{"formula": "Ru2Ni3Ag", "sg": "P4/mmm", "xc": "HSE12s", "volume [Å³ per atom]": 12.5}
{"formula": "ordered Ga0.5Al0.5As", "sg": "No. 25", "xc": "GFN1-xTB (tight binding)", "volume [Å³ per atom]": 22.8}
{"formula": "AsAu2Ca2P", "sg": "No. 156", "xc": "r2SCAN", "remark": "doubtful", "volume [Å³ per atom]": 21.6}
{"formula": "LiLaCoCu", "sg": "C2", "xc": "r²SCAN+rVV10", "volume [Å³ per atom]": 18.5}
{"formula": "Zr2SSe2Te", "sg": "Pm", "case": "+2.4% uniaxial strain along [001]", "xc": "r²SCAN+D3(BJ)", "volume [Å³ per atom]": 27.1}
{"formula": "In2SiO", "sg": "R-3m", "xc": "PBEsol", "volume [Å³ per atom]": 18.8}
{"formula": "AlSi2Y2", "sg": "No. 71", "case": "(001) biaxial strain, ε = +1%", "xc": "HISS", "volume [Å³ per atom]": 20.4, "experiment": "unstrained AlSi2Y2 (Immm): volume 20.17 Å³/atom (diffraction)"}
{"formula": "MgNSY", "sg": "No. 166", "xc": "r²SCAN+D3(BJ)", "volume [Å³ per atom]": 18.0}
{"formula": "Pb2TeI2", "sg": "R-3m", "xc": "r²SCAN+rVV10", "volume [Å³ per atom]": 39.1}
{"formula": "A15 Nb3Sn", "sg": "No. 223", "case": "uniaxial strain ∥ [001]: -1.6%", "xc": "r2SCAN", "volume [Å³ per atom]": 18.6, "experiment": "unstrained Nb3Sn (Pm-3n): volume 18.42 Å³/atom (diffraction)"}
{"formula": "GaAl2BN4", "sg": "I-4", "case": "-2% biaxial strain in the (001) plane", "xc": "PBEsol", "volume [Å³ per atom]": 9.2}
{"formula": "MgO3Zn2", "sg": "No. 164", "xc": "SG4", "volume [Å³ per atom]": 9.6}
{"formula": "Ga3Hf2Ir3Mg3Ti", "sg": "No. 44", "xc": "PBEsol", "volume [Å³ per atom]": 15.6}
{"formula": "MoTa2W2", "sg": "No. 107", "xc": "TM", "volume [Å³ per atom]": 16.5}
{"formula": "V2Al3", "sg": "C2/m", "xc": "PBEsol", "volume [Å³ per atom]": 14.2}
{"formula": "CaNi3Al2", "sg": "P6/mmm", "case": "at 2 GPa", "xc": "HSE06", "volume [Å³ per atom]": 14.7}
{"formula": "AgLaZn2", "sg": "No. 216", "xc": "MS2", "volume [Å³ per atom]": 20.4}
{"formula": "C4SiTaTi2", "sg": "No. 156", "case": "uniaxial strain ∥ [0001]: -1.6%", "xc": "OFR2", "volume [Å³ per atom]": 12.6}
{"formula": "I4MgRb2", "sg": "No. 139", "xc": "PBEsol", "volume [Å³ per atom]": 42.5}
{"formula": "4H-S2Sn", "sg": "No. 186", "case": "(0001) biaxial strain, ε = +1.5%", "xc": "LDA", "volume [Å³ per atom]": 22.1}
{"formula": "Hg4SSe2Te", "sg": "No. 121", "xc": "PET-OMat-S (machine-learned potential)", "volume [Å³ per atom]": 31.2}
{"formula": "Rh3NiGa2", "sg": "P-3m1", "xc": "HISS", "volume [Å³ per atom]": 13.1}
{"formula": "LiRbTe", "sg": "No. 187", "xc": "r2SCAN", "volume [Å³ per atom]": 34.6}
{"formula": "Rh2AgZn3", "sg": "Cmmm", "xc": "BEEF-vdW", "volume [Å³ per atom]": 14.7}
{"formula": "Cu2MnPt", "sg": "No. 139", "xc": "HSE06", "volume [Å³ per atom]": 13.7}
{"formula": "In2AlBAs4", "sg": "Amm2", "case": "at 2 GPa", "xc": "r2SCAN", "volume [Å³ per atom]": 22.4}
{"formula": "ordered ScTe0.5S0.5", "sg": "No. 166", "xc": "r2SCAN", "volume [Å³ per atom]": 21.3}
{"formula": "AgAl3Ti2", "sg": "No. 65", "case": "(010) biaxial strain, ε = -0.75%", "xc": "PET-OMat-S (machine-learned potential)", "volume [Å³ per atom]": 16.2}
{"formula": "CN3Nb4", "sg": "No. 38", "xc": "HSE06", "volume [Å³ per atom]": 10.8}
{"formula": "Al3AsBP3", "sg": "No. 25", "case": "(001) biaxial strain, ε = -0.75%", "xc": "MACE-MPA-0 (machine-learned potential)", "volume [Å³ per atom]": 18.8}
{"formula": "Pb5SrTe6", "sg": "No. 12", "case": "external pressure of 1.5 GPa", "xc": "PBEsol", "volume [Å³ per atom]": 32.9}
{"formula": "AgSn4", "sg": "No. 68", "xc": "OFR2", "volume [Å³ per atom]": 25.0}